* tetragonal Hf2Zr4Ni3Pt3Ge6 (space group P-4m2): PET-OMat-S (machine-learned potential) modulus of rigidity (Hill average) 66.68 GPa, Hill Young's modulus EH 171.6 GPa, elastic tensor component C11 218.9 GPa, elastic tensor component C12 77.07 GPa, elastic tensor component C13 97.92 GPa, elastic tensor component C33 224.7 GPa
* rhombohedral indium aluminum sulfide (InAlS3) (space group R3c): DFT (PBE) harmonic average of the effective mass of holes over crystal directions 0.673 m₀
* hexagonal TaMoS2Se2 (space group P-6m2), As(Se) center, 1 in 8: PBE+D3(BJ) unit-cell edge length a 3.290 Å, lattice parameter c 12.17 Å, mean distance between the dopant and its 3 nearest neighbours 2.540 Å, change in average atomic volume -0.901 %
* monoclinic Zr-W-Ga compound ZrWGa6 (space group C2/m): PW91 DOS within ~0.4 eV of EF 0.340 states/eV per atom
* tetragonal indium gallium nitride (InGaN2) (space group I-42d), (110) surface, 5.1 Å film: HSE06@PBE theoretical direct band gap 1.559 eV [lab value: In0.5Ga0.5N (alloy, wurtzite, P63mc): band gap = 1.75 eV (film, 295 K, optical absorption)]
* Bi3SbSeTe5 (space group P1), Ti substituting for Bi (next to 1 Se and 5 Te), 1 in 9: PBE+D3(BJ) (remark: doubtful) substitutional energy -0.8 eV
* orthorhombic titanium hafnium niobium oxide (TiHf2NbO8) (space group Pmmm): rSCAN total magnetic moment per atom 0.0 μ_B/atom
* cubic strontium magnesium selenide (Sr3MgSe4) (space group Pm-3m): DFT (PBEsol) harmonic average of the effective mass of holes over crystal directions 0.304 m₀, modulus of rigidity (Hill average) 30.00 GPa, Hill Young's modulus EH 74.48 GPa, highest zone-center phonon frequency of the computed cell 174.7 1/cm, Poisson's ratio νH in the Hill approximation 0.241, speed of sound (longitudinal, polycrystalline) 4.430 km/s
* trigonal magnesium cadmium telluride (MgCd2Te3) (space group P3m1), (11-20) surface, 7.0 Å film: r²SCAN+D4 theoretical electronic band gap 2.2 eV
* monoclinic Au-Cu-Sn compound AuCu2Sn3(100) surface (space group C2/m), 10.9 Å film: DFT-LDA E_surf 1.1 J/m^2
* orthorhombic cesium barium iodide (CsBaI3) (space group Pnma), (010) surface, 7.9 Å film: r2SCAN meta-GGA E_surf 0.2 J/m^2
* orthorhombic rhodium iridium oxide (RhIrO4) (space group Cmmm): DFT (PBE) DOS within ~0.2 eV of EF 0.548 states/eV per atom, modulus of rigidity (Hill average) 99.82 GPa, Hill Young's modulus EH 264.2 GPa
* trigonal Ga2TeSe (space group P3m1): PBE+D3(BJ) formation energy -0.4 eV per atom
* MnGeCl6 (space group R3), sheet, 1 layer: rev-vdW-DF2 average distance from each atom to its closest neighbor 2.353 Å, thickness d from the bottommost to the topmost atom 2.721 Å, unit-cell edge length a 6.173 Å
* trigonal silver lead oxide (Ag5Pb2O6) (space group P-31m), neutral V(O) center, 26-atom cell, from the pure elements: SevenNet-0 (machine-learned potential) E_form 1.6 eV
* trigonal Ga3Al3As5Sb (space group P3m1): MACE-MPA-0 (machine-learned potential) modulus of rigidity (Hill average) 30.25 GPa, Hill Young's modulus EH 78.86 GPa, elastic tensor component C11 107.7 GPa, elastic tensor component C12 49.83 GPa, elastic tensor component C13 37.76 GPa, elastic tensor component C33 136.7 GPa
* rhombohedral Cd2SeTe(11-20) surface (space group R3m), 6.8 Å film: optB88-vdW VBM depth below vacuum 5.5 eV
* 2H delafossite copper(I) gallium oxide, neutral Cu(Ga) center, 32-atom cell: DFT (PBEsol) average outward relaxation of the first-neighbor shell around the defect 0.034 Å, max. displacement of host atoms 0.048 Å
* trigonal GeSi3(11-20) surface (space group P3m1), 7.7 Å film, hydrogen-capped: PBE0@PBE theoretical electronic band gap 2.9 eV
* zinc-blende SnGe: r2SCAN meta-GGA volume per atom 29 Å^3/atom
* monoclinic lithium sodium silver oxide (Li2Na5AgO4) (space group C2/m): DFT (PBEsol) (remark: doubtful: it includes the strain energy of another functional's geometry) mixing energy relative to LiAg3O2 and LiNa3O2 in the Ibam structure -53.78 meV/atom
* orthorhombic SnSi2Ge3 (space group Imm2): DFT (PBEsol) compression modulus 71 GPa
* cubic tin lead sulfide (Sn3PbS4) (space group Pm-3m): DFT-LDA speed of sound (longitudinal, polycrystalline) 4.301 km/s, aggregate shear-wave velocity VS 2.366 km/s, θD from elastic constants 274.6 K
* monoclinic gadolinium orthogallate (space group C2/m): DFT (PBEsol) total magnetic moment per atom 1.4 μ_B/atom
* trigonal Bi3Sb3Se4S2 (space group P3m1), neutral Sb(Se) center (site 2 of 4), 36-atom cell: DFT-LDA DOS within ~0.4 eV of EF 0.203 states/eV per atom
* orthorhombic V-W compound VW (space group Cmmm): DFT (PBE) DOS within ~0.2 eV of EF 0.863 states/eV per atom, average band velocity magnitude at EF 5.050 10⁵ m/s
* orthorhombic HInO2(100) surface (space group Pmn21), 11.7 Å film: HSE06@PBE theoretical electronic band gap 3.0 eV [lab value: HInO2 (Pmn21): optical gap = 3.7 eV (at an unstated temperature, by diffuse reflectance, on a powder)]
* α-Ti (space group P63/mmc): r2SCAN meta-GGA DOS within ~0.2 eV of EF 0.899 states/eV per atom, average band velocity magnitude at EF 3.160 10⁵ m/s
* orthorhombic strontium calcium hydride (SrCaH4) (space group Pmc21): DFT (PBEsol) formation energy -0.6 eV per atom
* orthorhombic platinum monosilicide (space group Pnma), neutral Si(Pt) center, 32-atom cell, Pt-rich: optB88-vdW (remark: doubtful: it includes the strain energy of another functional's geometry) E_form 4.3 eV
* rhombohedral Tl2ClBr(11-20) surface (space group R-3m), 9.1 Å film: r2SCAN meta-GGA (remark: doubtful: it includes the strain energy of another functional's geometry) E_surf 0.1 J/m^2
* α-Al2O3 (space group R-3c), (0001) surface, 8.8 Å film: r2SCAN meta-GGA electron affinity χ 1.4 eV [lab value: Al2O3 (amorphous): electron affinity = 3 eV]